GGA-PBEsol gives Pb2HfRuO6 (P4/mmm) a density of states within about 0.2 eV of the Fermi energy of 0.389 states/eV per atom, a spin polarization ratio near the Fermi energy of 2.52 % and a maximum local spin moment of 0.644 Bohr magnetons.
r2SCAN meta-GGA predicts that TaMo₂N₃ (P-3m1, no. 164) has a density of states within about 0.2 eV of the Fermi energy of 0.550 states/eV per atom.
GGA-PBE predicts that CuCdGe₂O₆ (R3, no. 146) has a density of states within about 0.2 eV of the Fermi energy of 0.355 states/eV per atom, a spin polarization ratio near the Fermi energy of -99.88 % and a maximum local spin moment of 0.607 Bohr magnetons.
vdW-DF-cx predicts that InGa2SbBi2 (P3m1) has a density of states within about 0.2 eV of the Fermi energy of 0.070 states/eV per atom.
AM05 predicts that Na₆CS (P-6m2, no. 187) has a density of states within about 0.2 eV of the Fermi energy of 0.223 states/eV per atom.
GGA-PBEsol gives CsCl-type PtMn (at 10 GPa) a density of states within about 0.2 eV of the Fermi energy of 0.769 states/eV per atom, a spin polarization ratio near the Fermi energy of -41.65 % and a maximum local spin moment of 3.615 Bohr magnetons. In the lab, PtMn (P4/mmm) at ambient pressure shows an ordered moment of 4.3 μB (for Mn, atomically ordered).
GGA-PBEsol gives TiVMn₂B₂ (Fmm2, no. 42) a density of states within about 0.2 eV of the Fermi energy of 0.841 states/eV per atom, a spin polarization ratio near the Fermi energy of 9.45 % and a maximum local spin moment of 0.330 Bohr magnetons.
GGA-PBE gives Zr₂Ti₂Si₃Ge (Pm, no. 6) (+2.4% equibiaxial strain in (100), other strain components zero) a density of states within about 0.2 eV of the Fermi energy of 0.405 states/eV per atom, an elastic strain energy of 17.95 meV per atom and a mean in-plane normal stress in the tension-positive convention of 6.881 GPa.
GGA-PBE gives FeNiS₄ (P2/m, no. 10) (-1% strain applied along the [100] axis) a density of states within about 0.2 eV of the Fermi energy of 0.566 states/eV per atom.
SCAN gives PtNiGeSi (Pm) (at 15 GPa) a density of states within about 0.2 eV of the Fermi energy of 0.289 states/eV per atom.
GGA-PBE gives TiWN (P31m, no. 157) (-1.2% isotropic strain within the (0001) plane) a density of states within about 0.2 eV of the Fermi energy of 0.412 states/eV per atom, an elastic strain energy of 5.549 meV per atom and a mean in-plane normal stress in the tension-positive convention of -5.809 GPa.
DFT-LDA predicts that BiNb₂Ge₂Sb (P4mm, no. 99) has a density of states within about 0.2 eV of the Fermi energy of 0.282 states/eV per atom.
GGA-PBE predicts that Ba₂Sb (I4/mmm, no. 139) ([110], [001] shear strain component = +5.4%) has a density of states within about 0.2 eV of the Fermi energy of 0.593 states/eV per atom, an elastic strain energy of 4.590 meV per atom and a shear component of the stress tensor of 0.634 GPa.
revPBE predicts that MoP (P-6m2, no. 187) has a density of states within about 0.2 eV of the Fermi energy of 0.383 states/eV per atom and a ⟨vF⟩ of 6.297 10⁵ m/s.
GGA-PBEsol gives cubic Laves phase LuAl₂ a density of states within about 0.2 eV of the Fermi energy of 0.595 states/eV per atom.
GGA-PBE gives ZrV₂W₃ (Cmmm, no. 65) (at the lattice parameters of TaV₂W₃) a density of states within about 0.2 eV of the Fermi energy of 0.876 states/eV per atom.
SCAN gives Cr₃RuCN₃ (P3m1, no. 156) a density of states within about 0.2 eV of the Fermi energy of 0.673 states/eV per atom.
LDA (VWN) gives TaNbN₂ (P-6m2, no. 187) (+3% equibiaxial strain in (0001), other strain components zero) a density of states within about 0.2 eV of the Fermi energy of 0.224 states/eV per atom and a ⟨vF⟩ of 4.628 10⁵ m/s.
RPBE predicts that Ti₂WCu₃ (P3m1, no. 156) (at 15 GPa) has a density of states within about 0.2 eV of the Fermi energy of 0.932 states/eV per atom.
DFT-LDA predicts that VW₃MoC₄N (Cm, no. 8) has a density of states within about 0.2 eV of the Fermi energy of 0.177 states/eV per atom.
r2SCAN meta-GGA gives Sn₂Si (Imma, no. 74) a density of states within about 0.2 eV of the Fermi energy of 0.058 states/eV per atom.
optB88-vdW predicts that delta-YH₂ has a density of states within about 0.2 eV of the Fermi energy of 0.226 states/eV per atom, a ⟨vF⟩ of 6.370 10⁵ m/s, an arithmetic mean of the Voigt and Reuss shear moduli of 55.43 GPa, a Hill-averaged Young's modulus of 138.4 GPa, an elastic stiffness constant C11 of 141.5 GPa and an elastic stiffness constant C12 of 66.71 GPa. As measured, YH2 (Fm-3m) has a shear modulus of 56.6 GPa (polycrystal, resonant ultrasound spectroscopy) and a Young's modulus of 139 GPa (polycrystal, resonant ultrasound spectroscopy).
GGA-PBE predicts that Tb₂BiO₂ (I4/mmm, no. 139) (-3% isotropic strain within the (100) plane) has a density of states within about 0.2 eV of the Fermi energy of 1.749 states/eV per atom, a spin polarization ratio near the Fermi energy of -92.52 %, a maximum local spin moment of 5.770 Bohr magnetons and a mean in-plane normal stress in the tension-positive convention of -2.926 GPa.
SCAN predicts that Ge₂Ga₂Te₅ (P-3m1, no. 164) has a density of states within about 0.2 eV of the Fermi energy of 0.338 states/eV per atom.